DFT results

With SCAN0, we obtain for ZrV2O7 in Pa-3 a calculated widest gap near the Fermi level of 5.090 eV and a calculated gap between filled and empty levels of 5.090 eV. As measured, ZrV2O7 (Pa-3) has an optical gap of 2.05 eV (ceramic, 298 K, UV-vis absorption).
Calculations on a thin film exposing the (100) face of CaMgSb₂ (about 9 Å thick ({100} on the underlying tetragonal axes), with Cd for the outermost Mg) with r2SCAN yield an ionization energy of 4.01 eV.
With PBEsol, we obtain for the (100) surface of BaIr2Sn2 in I4/mmm (4.4 Å film) a mean distance to the nearest neighbour of 2.716 Å, a distance between the film's outermost nuclei of 3.259 Å and a shortest distance between two atoms of 2.536 Å.
With HISS, we obtain for a neutral tin vacancy defect (6-fold site) in a sheet of Sn₂S₃ (30-atom cell) (remark: doubtful) an electron affinity of 4.21 eV.
Calculations on Pd₂PtAu₇Ag in Cm, monoclinic with EAM (force field) yield a bulk modulus of 164 GPa.
Calculations on a two-dimensional crystal of ZrSn₂PtSe₈ in C2, monoclinic (2 layers) with r2SCAN yield a hole mass (harmonic mean over directions) of 0.645 m_e.
With r2SCAN, we obtain for the (001) surface of Sc₃Ag₂Ga₄ in C2/m, monoclinic (21.8 Å film) a surface energy of 1.14 J/m2.
With HSE06, we obtain for the (001) surface of AuCu3In in Imma (6.4 Å film) a density of states within about 0.2 eV of the Fermi level of 0.243 states/eV per atom.
With SevenNet-0 (machine-learned potential), we obtain for the (100) surface of SrNiSiN in P4/nmm, tetragonal (7.5 Å film) a surface energy of 0.85 J/m2.
Calculations on a neutral nitrogen interstitial defect in Ba₆In₂O in P2₁/c, monoclinic (36-atom cell) with LDA yield a density of states within about 0.4 eV of the Fermi level of 0.893 states/eV per atom.
With PBEsol+SOC, we obtain for Ga substituting for Ni in Mg4NiO5 in C2/m (1 in 5) a net spin moment of the cell of 6.991 μB, a largest spin moment on one atom of 1.422 μB and a largest orbital moment on one atom, in size of 0.138 μB.
Calculations on phosphorus substituting for oxygen in RaPdO₂ in Cmcm, orthorhombic (1 in 16) with PBEsol yield a substitution energy of 2.95 eV.
Calculations on the (110) surface of V₅Mo₄Rh in P4/mmm, tetragonal (6.4 Å film) with HSE12 yield a calculated band gap of 0.00 eV.
With PBEsol, we obtain for the (010) surface of NbW₄Mo in Amm2, orthorhombic (9.5 Å film) a work function of 4.32 eV.
Calculations on RaCa₂As₂ in P3̄m1, trigonal with PBEsol yield a mean electron mass of 0.55 m_e.
Calculations on a two-dimensional crystal of ZrSe₂ in R3̄m, rhombohedral (1 layer) with LDA yield an ionization energy of 5.82 eV. In the lab, ZrSe2 (P-3m1) shows an ionisation energy of 6.12 eV (single crystal, (001) face, photoemission).
With HISS, we obtain for a two-dimensional crystal of MgSnGe₂O₆ in R3, rhombohedral (2 layers) a calculated band gap of 4.81 eV.
With HISS, we obtain for the (110) surface of NbRhAu in I4mm (9.5 Å film) (remark: doubtful: it includes the strain energy of another functional's geometry) a surface energy of 1.74 J/m2.
Calculations on Y₂AlCoIr₂ in C2/m, monoclinic with MACE-MPA-0 (machine-learned potential) yield a volume of 17.6 Å³/atom.
Calculations on a sheet of CdClI in P21/m (1 layer) with rVV10 yield an energy of formation of -1.02 eV/atom.
With HSE06, we obtain for lanthanum substituting for barium (next to 12 Ba) in Ba₃Sr in P6̄m2, hexagonal (1 in 27) a density of states within about 0.4 eV of the Fermi level of 1.476 states/eV per atom.
With HSE06, we obtain for the (100) surface of TaIrNiZn in I4̄m2, tetragonal (3.9 Å film) a density of states within about 0.2 eV of the Fermi level of 0.266 states/eV per atom.
Calculations on yttrium substituting for strontium (9-fold site) in Sr₂CuFeO₃S in P4/nmm, tetragonal (12.5% Y) with PBEsol yield a density of states within about 0.4 eV of the Fermi level of 0.318 states/eV per atom, a spin polarisation near the Fermi level of -66.01 %, a net spin moment of the cell of 14.99 μB and a largest spin moment on one atom of 3.320 μB.
With PBEsol, we obtain for a neutral silicon vacancy defect in ZnMnSiO₅ in P1̄, triclinic (32-atom cell, from the pure elements) (remark: not the ground state) a defect formation energy of 10.81 eV.
With BEEF-vdW, we obtain for a neutral B-on-Cl antisite (4-fold site) in Sc4BBrCl4 in C2/m (30-atom cell) a density of states within about 0.4 eV of the Fermi level of 0.333 states/eV per atom.
With HSE06, we obtain for the (11-20) surface of PtPd2Ge4 in R-3m (5.9 Å film) a work function of 4.69 eV.
Calculations on a neutral Y-on-Sc antisite (site 2 of 4) in YSc4AlN6 in Cm (24-atom cell) with HSE06 yield a calculated widest gap near the Fermi level of 1.210 eV and a calculated gap between filled and empty levels of 1.210 eV.
With MGGAC, we obtain for a (110) film of MgMnRhPt (about 9 Å thick) a density of states within about 0.2 eV of the Fermi level of 0.419 states/eV per atom, a spin polarisation near the Fermi level of -10.69 % and a largest spin moment on one atom of 4.194 μB.
With PBEsol, we obtain for RbKPtTe₂ in Imm2, orthorhombic a bulk modulus of 25 GPa.
Calculations on neutral antisite nickel on the hafnium sublattice (15-fold site) in Hf₅IrNi₂ in Fmmm, orthorhombic (32-atom cell, from the pure elements) with LDA (remark: doubtful: it includes the strain energy of another functional's geometry) yield a defect formation energy of 1.40 eV.
With LDA, we obtain for the (010) surface of Ag2CdSiSSe3 in Cm (8.2 Å film) an electron affinity of 4.71 eV.
With PET-OMat-S (machine-learned potential), we obtain for Cu₁₂Al₃Sn in P6̄m2, hexagonal a volume of 12.9 Å³/atom.